Benchmark for CsSbP2O8 (P-3)

Lattice constant a. Calculations give 4.853 Å with DFT-PBEsol and 4.846 Å with DFT (r2SCAN). In the lab it is 4.825 Å (293 K, diffraction).

Lattice constant c. Calculations give 9.208 Å with DFT-PBEsol and 9.242 Å with DFT (r2SCAN). Experiment gives 9.226 Å (293 K, diffraction).

Volume. Calculations give 16.28 Å³/atom with MACE-MPA-0 (machine-learned potential), 15.26 Å³/atom with r2SCAN+rVV10, 15.76 Å³/atom with optB88-vdW, 16.53 Å³/atom with DFT-PBE, 15.65 Å³/atom with DFT-PBEsol, 16.1 Å³/atom with hybrid DFT (HSE06) and 15.74 Å³/atom with DFT (r2SCAN). In the lab it is 15.50 Å³/atom (293 K, diffraction).